First-principles data

compound & symmetry & system & experiment & theory & calculated band gap [eV] \\
\hline
Ti$_3$Ca$_2$BaO$_9$ & Cmmm & +1.5% biaxial strain in the (100) plane & - & DFT (PBE) & 1.72 \\
Ga2Pb & P-3m1 & on the lattice of Al2Pb & - & DFT-LDA & 0.00 \\
AlBN$_2$ & P$\bar{6}$m2 & - & - & PBE0 & 4.38 \\
CrLaGe$_3$ & P6$_3$/mmc & spins alternating (0001) planes & CrLaGe3 (hexagonal, P63/mmc): band gap 0 eV (metallic, no gap) & DFT-LDA & 0.00 \\
Ti$_2$Ta$_2$VZrC$_6$ & P3m1 & -3% biaxial strain in the (0001) plane, other dimensions held & - & DFT (PBEsol) & 0.00 \\
ordered GeS$_{0.2}$Te$_{0.8}$ & Cm & +2.4% biaxial strain in the (001) plane, other dimensions held & - & DFT (PBEsol) & 0.43 \\
Mn3IrAl3Sn & P-6m2 & -2.4% biaxial strain in the (0001) plane & - & r2SCAN meta-GGA & 0.00 \\
ordered In$_{0.5}$Al$_{0.5}$P & P$\bar{4}$m2 & +1.6% biaxial strain in the (001) plane, other dimensions held & In0.5Al0.5P (alloy, F-43m): smallest direct gap 2.61 eV (film, 6e+17 carriers per cm³, p-type cladding layer in laser structure, photoreflectance) & HSE06@PBE & 2.13 \\
ordered ZnSe$_{0.5}$Te$_{0.5}$ & R3m & -1% biaxial strain in the (0001) plane & unstrained ZnSe0.5Te0.5 (alloy, F-43m): band gap 2.3 eV & HSE06@PBE & 1.26 \\
PbGeSiN4 & Pm & on the lattice of SnGeSiN4 & - & r2SCAN meta-GGA & 0.83 \\
AgAsO$_3$ & C2/c & - & - & rVV10 & 0.65 \\
dimercury oxide & Pn$\bar{3}$m & - & - & HSE06+D3(BJ) & 0.00 \\
scandium orthotantalate & P$\bar{4}$m2 & at 3 GPa & - & HSE06 hybrid DFT & 4.08 \\
magnesium telluride & P6$_3$/mmc & at 8 GPa & MgTe (phase not stated) at ambient pressure: band gap 3.49 eV & revPBE & 0.82 \\
LuYO$_3$ & P2$_1$/m & on the lattice of LaLuO3 & - & r2SCAN meta-GGA & 4.47 \\
HfSiC2 & P63mc & - & - & DFT (PBEsol) & 1.01 \\
Ni$_3$Ru$_7$ & Amm2 & - & - & DFT (PBEsol) & 0.00 \\
Ni3Pd3Sn2 & Pm & - & - & DFT (PBE) & 0.00 \\
dipotassium triselenide & Cmc2$_1$ & -3% biaxial strain in the (010) plane, other dimensions held & - & HSE06@PBE & 1.36 \\
ScAuO$_2$ & P4/mmm & on the lattice of AuAlO2 & - & vdW-DF2 & 0.00 \\
ordered W$_{0.5}$Mo$_{0.5}$N & Pmm2 & +0.75% uniaxial strain along [010] & - & DFT-LDA & 0.00 \\
Al$_2$InLa$_2$Sb & Imm2 & -3% biaxial strain in the (001) plane, other dimensions held & - & DFT (PBE) & 0.00 \\
alpha-tungstia & P4/nmm & - & WO3 (phase not stated): band gap 2.6 eV (direct) & DFT (PBE) & 0.62 \\
InS & - & sheet, +0.8% uniaxial strain in its plane, at right angles to a shortest lattice vector & - & DFT (PBEsol) & 1.86 \\
Ga4Sb3As & P-43m & on the lattice of Ga4Sb3P & unstrained GaAs0.25Sb0.75 (alloy, F-43m): band gap 0.68 eV (polycrystal, 300 K, optical) & DFT (PBEsol) & 0.00 \\
fluorite-type LuH2 & Fm-3m & +0.5% biaxial strain in the (111) plane & unstrained LuH2 (Fm-3m): band gap 0 eV (a metal, no gap) & WC & 0.00 \\
ordered In$_{0.75}$Ga$_{0.25}$N & Pm & +2.4% shear strain between [010] and [100] & - & DFT-LDA & 0.00 \\
monoclinic magnesium wolframate & - & - & band gap 4.06 eV (wolframite, direct, optical absorption) & DFT (PBE) & 3.27 \\
ordered In$_{0.5}$Ga$_{0.5}$N & P$\bar{4}$m2 & - & In0.5Ga0.5N (alloy, wurtzite, P63mc): band gap 1.75 eV (film, 295 K, optical absorption) & GLLB-SC & 0.85 \\
rutile (titanium(IV) oxide) & - & +0.75% shear strain between [100] and [001] & unstrained TiO2 (rutile, P42/mnm): band gap 3.05 eV (crystalline) & B3LYP & 3.66 \\
chalcopyrite BeSiAs$_2$ & - & - & - & HSE06@PBE & 1.62 \\
ordered MgTe$_{0.25}$Se$_{0.75}$ & P$\bar{4}$3m & - & - & HSE06@PBE & 2.94 \\